Calculated properties

LiBi2NbO6 (space group R3) (R3 ordered phase, 40% dissimilar pairs) was studied in HSE12s (remark: doubtful: a label or description may not fit the structure that was computed), where its strong-absorption onset (α = 10 μm⁻¹) equals 3.991 eV, its power reflection coefficient at 589 nm equals 18.34 %, its refractive index at 589 nm equals 2.498, its Im(ñ) at 589 nm equals 0.000, its refractive index at 193 nm equals 2.595 and its Im(ñ) at 193 nm equals 1.697.
CaFe2C2 (space group I4/mmm) (at 4 gigapascals) was studied in r2SCAN-L, where its computed band-gap energy equals 0.00 eV.
Within PET-OMat-S+D3(BJ) (machine-learned potential), C22H18B2 (space group P21/c) (at 2 GPa) (remark: doubtful: it relaxed to a cell whose proportions differ from the given one's by over 8%) is found to have an atomic volume of 7.9 A^3/atom. Experimentally, C22H18B2 (P21/c) at ambient pressure has a volume of 9.31 Å³/atom (108 K, diffraction).
Within r2SCAN, ilmenite cadmium metatitanate is found to have a length of lattice vector a of 5.260 Å, a lattice parameter c of 14.92 Å, a mass density of 5.805 g cm⁻³, an average nearest-neighbour interatomic distance of 1.958 Å, a minimum first-shell coordination distance d_min of Cd of 2.230 Å and a distance from Cd to its farthest first-shell neighbor of 2.422 Å. When it is measured, a = 5.26, c = 14.94 Å (E2_2 (ilmenite type)) and the density is 5.8 g/cm³ (ilmenite).
Ta3NbRu2 (space group Pm) was studied in r2SCAN, where its average DOS within approximately ±0.4 eV of the Fermi level equals 0.780 states/eV per atom.
Fe4PdMn4 (space group I4/mmm) was studied in mBEEF (remark: doubtful: it includes the strain energy of another functional's geometry), where its heat of formation equals 0.13 eV per atom.
Within rVV10, C14H16Ag2N6O8 (space group P-1) (remark: without LO-TO splitting) is found to have a highest-frequency Γ mode without LO–TO splitting of 3135 1/cm.
TaMo6Cr (space group Cm) was studied in HSE12s (remark: doubtful: it includes the strain energy of another functional's geometry), where its relative energy vs. Cmmm ordering equals -10.01 meV per atom.
Fe2Co7Pt3 (space group Cm) was studied in SevenNet-0 (machine-learned potential), where its heat of formation equals -0.02 eV per atom.
Within MACE-MPA-0 (machine-learned potential), Rh5Al3 (space group Cmmm) (remark: without LO-TO splitting) is found to have a highest-frequency Γ mode without LO–TO splitting of 336 1/cm.
Within r2SCAN, SrCu2O3 (space group Cmmm) (uniaxial strain ε = -3% along [001]) is found to have an average DOS within approximately ±0.2 eV of the Fermi level of 0.311 states/eV per atom, a strain energy of 4.513 meV per atom and a uniaxial stress σ (positive in tension) of -3.258 GPa.
Within TM, Sr2LuFeO6 (space group Fm-3m) (+2% biaxial strain in the (001) plane) (remark: not the ground state) is found to have a highest spin moment of any atom of 2.355 μB.